Simulation summary

HSE06 gives Rb2PdF6 [Fm-3m] an average volume per atom of 18.4 A^3/atom. In the lab, Rb2PdF6 (Fm-3m) shows a volume of 17.48 Å³/atom (diffraction).